First-principles data

[the study of a defect in DD-RSH-CAM (on r²SCAN+rVV10's structures)] As4S5 (P21/m), interstitial Li: donor ionisation energy EC − ED calculated with DD-RSH-CAM = 0.32 eV, defect acceptor level above the VBM (DD-RSH-CAM) = 2.63 eV, min(ET − EV, EC − ET) for the deepest defect level in DD-RSH-CAM = 0.32 eV
[the study of adsorption in HSE06+D4 (starting from r²SCAN+rVV10's structures)] (010) HgMg2Te3 surface (Cc): adsorption energy ΔE_O calculated with HSE06+D4 = 0.89 eV, adsorption energy ΔE_S calculated with HSE06+D4 = 0.15 eV, HSE06-D4 adsorption energy of O relative to that of S = 0.74 eV
[DFT-HSE06] Sn2Mg2AsP3 (C2): atomic volume = 25.6 A^3/atom
[r²SCANh] monoclinic palladium diselenide: computed min. direct gap = 0.86 eV, density ρ = 6.95 g/cm³, energy relative to competing phases = 19 meV per atom [experiment: PdSe2 (distorted pyrite-type orthorhombic, Pbca): density 6.77 g/cm³]
[a search for surface states (r²SCAN)] zirconium tungstate (C2/c) (remark: may differ on a face or cut of like energy): semilocal-DFT surface bandgap = 3.75 eV
[DFT-PBEsol] Ir5La (P6/mmm): ΔEf = -0.22 eV atom⁻¹
[an independent-particle absorption spectrum (r²SCAN, shifted to G0W0's gap)] HfBa2S4 (I4/mmm), gap: G0W0, wavelength: 589, thickness: 500: computed optical absorption edge minus bandgap = 0.32 eV, optical constant n at 589 nm = 2.55, birefringence at 589 nm = 0.071
[DFT-r2SCAN] LaMg6Sn2 (C2/m): density ρ = 3.91 g/cm³, energy relative to competing phases = 65 meV per atom, crystal binding energy relative to isolated atoms = 2.57 eV atom⁻¹, electronic density of states at the Fermi level N(EF) = 0.45 per eV per atom
[DFT-r2SCAN] LiPd7 (Fm-3m), (111) surface: r²SCAN adsorption energy E_ads of molecularly adsorbed CH4 = -0.12 eV
[DFT-r2SCAN] Mg6Se5S (C2/m): B0 = 68 GPa
[r²SCAN+rVV10] Sn2AgPtSr2 (Pmc21): atomic volume = 25.3 A^3/atom
[DFT-r2SCAN] ZnPd2Ba3 (Pnma): ΔEf = -0.48 eV atom⁻¹
[r²SCAN+U] LiCoAsO4 (Pnma): density ρ = 4.45 g/cm³, energy relative to competing phases = 6 meV per atom
[DFT-r2SCAN] chalcopyrite CuBS2: computed E_gap = 1.95 eV [experiment: band gap 3.61 eV (powder, UV-Vis diffuse reflectance)]
[r²SCAN+rVV10] GaCd2CuTe4 (I-42m): ΔEf = -0.40 eV atom⁻¹
[DFT-r2SCAN] Al3TaTi4 (P4/mmm) (remark: the magnetic order is undecided): largest local moment = 0.24 Bohr magnetons, Js = 0.00 T, absolute spin polarisation at the Fermi level = 0.00 %, lowest energy among non-FM spin configurations, referenced to FM = -1 meV per magnetic atom
[r²SCAN+rVV10] AlFe3Zr2 (P63/mmc): ΔEf = -0.31 eV atom⁻¹
[DFT-r2SCAN] HfAg3Te4 (P-43m), neutral vacancy on the Ag sublattice, μ_Ag at the Ag-rich limit: defect formation enthalpy ΔHf = 1.29 eV
[r²SCAN+rVV10] In2CdCo (P42/mnm) (remark: the magnetic order is undecided): largest local moment = 0.57 Bohr magnetons, Js = 0.00 T, absolute spin polarisation at the Fermi level = 0.00 %, lowest energy among non-FM spin configurations, referenced to FM = -2 meV per magnetic atom
[r²SCAN+rVV10] Sn4In7Cd4CrAs16 (I-4): B0 = 59 GPa
[DFT-r2SCAN] Rh2WO6 (P42/mnm), interstitial He: ΔM_tot of the cell on adding one He atom = 0.00 Bohr magnetons
[DFT-r2SCAN] InSc2S (P63/mmc): E_surf for the lowest-energy termination of the most easily formed face = 0.90 J m-2, electron work function for the energetically most favorable surface orientation and termination = 3.38 eV
[DFT-PBEsol] L12 FePt3 (Pm-3m): computed E_gap = 0.00 eV
[DFT-HSE06] RhHoO3 (Pnma) (remark: 4f levels left out): computed min. direct gap = 2.69 eV, computed energy gap including spin-orbit interaction = 2.67 eV